Simulation summary

DFT-r2SCAN predicts that B20 RuGe (P2₁3) (+1.5% biaxial strain parallel to (111)) has a volume of 14.6 Å^3/atom.
DFT-r2SCAN predicts that Na₂CdSiS₂Se₂ (Fmm2) has a volume of 26.1 Å^3/atom.
r2SCAN+rVV10 predicts that MoNbAl2 (P4/mmm) has a volume of 15.8 Å^3/atom.
rev-vdW-DF2 predicts that SrAl₂Te₄ (I422) has a volume of 33.4 Å^3/atom.
DFT (LDA) predicts that SrMgAuGa (R3m) has a volume of 23.6 Å^3/atom.
HSE03+SOC predicts that LuInF₄ (C2/c) has a volume of 19.1 Å^3/atom.
MACE-MPA-0 (machine-learned potential) predicts that InGaNAs (R3m) has a volume of 19.5 Å^3/atom.
r2SCAN+rVV10 gives HfSeTe (P-3m1) a volume of 27.9 Å^3/atom.
DFT-r2SCAN predicts that Ag₂AlBS₄ (I-4) has a volume of 18.6 Å^3/atom.
DFT-r2SCAN gives MgIn₂SiO₆ (R-3) a volume of 10.2 Å^3/atom.
DFT-PBEsol gives beryllium peroxide (Pa-3) (+2% biaxial strain parallel to (001)) a volume of 6.6 Å^3/atom.
MS2 gives chromium diarsenide (P-6m2) a volume of 16.6 Å^3/atom.
Measurements on LaNbO4 (C2/c) find a volume of 13.85 Å³/atom (diffraction). DFT-PBEsol gives lanthanum orthoniobate (P4/nbm) a volume of 13.6 Å^3/atom.
rVV10 predicts that TiReS₃Se (P3m1) has a volume of 19.5 Å^3/atom.
DFT-r2SCAN gives Ca₃IrC₄ (C2/m) a volume of 16.1 Å^3/atom.
Measurements on ZrTe (P-6m2) find a volume of 23.68 Å³/atom (diffraction). WC predicts that WC-type zirconium monotelluride has a volume of 23.8 Å^3/atom.
MS-B86bl gives Be2Nb (P6/mmm) a volume of 11.7 Å^3/atom.
DFT-PBEsol predicts that Hf₂Ti₂CN₃ (Pmmm) has a volume of 10.6 Å^3/atom.
r2SCAN+D3(BJ)-ATM gives Cu₂AlInW₄O₁₆ (C2) a volume of 11.0 Å^3/atom.
DFT-PBEsol gives TiRu2 (P-6m2) a volume of 14.1 Å^3/atom.
DFT (LDA) gives Ta₆CN₅ (R32) a volume of 10.5 Å^3/atom.
DFT-PBEsol gives NiPdIn₂ (P4/mmm) a volume of 16.1 Å^3/atom.
vdW-DF gives Li₂HgSe (Fm-3m) a volume of 20.1 Å^3/atom.
HSE06+D3(BJ) predicts that VSn₂S₃Se₃ (R3) (+1.2% biaxial strain parallel to (0001)) has a volume of 21.9 Å^3/atom.
Measurements on Mg2Mo3O8 (P63mc) find a volume of 10.93 Å³/atom (293 K, diffraction). DFT-r2SCAN predicts that majindeite (Mg₂Mo₃O₈) (remark: doubtful: the cells may differ in a second way, such as a distortion that only some of them made, so their differences needn't come from the stated change) has a volume of 11.4 Å^3/atom.
DFT-r2SCAN predicts that triberyllium diphosphide (P6₃/mmc) has a volume of 13.7 Å^3/atom.
HSEsol gives Ag₂Ga₂SeTe₃ (C2) a volume of 28.2 Å^3/atom.
HSE12 gives MgCd3O4 (P-43m) a volume of 15.0 Å^3/atom.
DFT (LDA) gives SnVS₄ (R3m) (remark: doubtful: it relaxed to a cell whose proportions differ from the given one's by over 8%) a volume of 17.8 Å^3/atom.
PET-OMAD-S (machine-learned potential) predicts that Ga4AlAs5 (I-4) has a volume of 22.8 Å^3/atom.
DFT-r2SCAN predicts that Ti₄Ni₄In₂BiSb (I-4) (-1% biaxial strain parallel to (001)) has a volume of 17.2 Å^3/atom.
PET-OMAD-S+D3(BJ) (machine-learned potential) gives KLi2BN2 (I4/mmm) a volume of 11.0 Å^3/atom.